DFT results

Cu$_2$B$_2$S$_3$Se (space group C2), (001)-plane biaxial strain: +2% by GGA-PBEsol => static dielectric constant 10.2
KBSiS4 (space group I-4) by GGA-PBEsol => static dielectric constant 7.5
Cs$_2$PdH$_4$ (space group P4$_2$/mnm), +3.6% uniaxial deformation along [001] by GGA-PBEsol => static dielectric constant 6.3
AuAsO$_2$ (space group P2$_1$/m), +1.6% (001) biaxial strain, out-of-plane dimension fixed by r²SCAN (remark: doubtful: this method may have relaxed the cell to another structure than the given one) => static dielectric constant 13.4
NaClF$_2$ (space group C2/m) by r²SCAN => static dielectric constant 7.4
YSeO3F (space group P21/m), -1.5% uniaxial strain along [100] by r²SCAN => static dielectric constant 8.3
LuGaNb$_2$O$_8$ (space group Cm) by r²SCAN => static dielectric constant 19.4
AgLiIn$_2$Se$_4$ (space group I-4) by GGA-PBEsol (remark: doubtful) => static dielectric constant 10.8
BeZn$_4$Se$_3$Te$_2$ (space group Imm2), -0.5% uniaxial deformation along [010] by r²SCAN => static dielectric constant 9.7
Cs$_2$PdS$_2$ (space group Immm) by GGA-PBEsol => static dielectric constant 10.0
AlPOTeSe$_2$ (space group P1) by r2SCAN+D3(BJ)-ATM => static dielectric constant 8.1
FrScSe$_2$ (space group P6$_3$/mmc) by SG4 => static dielectric constant 16.0
CsKScBiSe$_4$ (space group P2/m) by GGA-PBEsol => static dielectric constant 20.2
PdTl$_2$F$_6$ (space group Fm-3m), -2.25% uniaxial deformation along [110] by r²SCAN (remark: doubtful: two programs disagree under PBEsol) => static dielectric constant 12.2
Sr$_2$Sn$_3$O$_8$ (space group C2/m) by GGA-PBEsol => static dielectric constant 9.5
NaIBr$_2$ (space group C2/m) by r²SCAN => static dielectric constant 7.9
SiC2N4 (space group Pn-3m), at 3 GPa by r²SCAN => static dielectric constant 4.5
Cs$_4$Li$_4$Te$_3$S (space group I4mm) by GGA-PBEsol => static dielectric constant 9.8
Y$_2$GeO$_5$ (space group Cmc2$_1$), (001)-plane biaxial strain: +1% by r²SCAN => static dielectric constant 13.9
K3RbCl4F4 (space group Amm2) by GGA-PBEsol => static dielectric constant 8.3
alpha-Zn$_2$V$_2$O$_7$ by GGA-PBEsol => static dielectric constant 9.9 [experiment: static permittivity 9.67 (polycrystal, microwave dielectric measurement)]
Sr3PtO4 (space group I4/mmm) by GGA-PBEsol => static dielectric constant 31.5
Ge5SnN8 (space group R-3m) by GGA-PBEsol => static dielectric constant 16.7
Li2InAlSe2S2 (space group C2) by r2SCAN+D3(BJ) => static dielectric constant 7.4
Rb2BiSbO4 (space group C2), +3% uniaxial strain along [100] by r²SCAN => static dielectric constant 10.8
CdS (space group P42/mnm), -1.2% uniaxial strain along [110] by r²SCAN => static dielectric constant 8.5 [experiment: unstrained CdS (hexagonal, P63mc): static permittivity 8.9 (single crystal)]
TaIrGe (space group F-43m) by GGA-PBEsol => static dielectric constant 25.6
Na$_2$ZnGeCl$_6$ (space group R3) by GGA-PBEsol => static dielectric constant 8.2
Rb4H2O2BrCl (space group Pm) by r2SCAN+D3(BJ)-ATM => static dielectric constant 5.8
Ca$_2$Zn$_3$CdSe$_4$Te$_2$ (space group P1) by GGA-PBEsol => static dielectric constant 14.1
ordered Mg$_{0.4}$Cd$_{0.6}$Se (space group I-4m2), (001)-plane biaxial strain: +1% by GGA-PBEsol (remark: doubtful) => static dielectric constant 9.3
Ag$_3$TaS$_3$Te (space group R3m) by GGA-PBEsol => static dielectric constant 6.1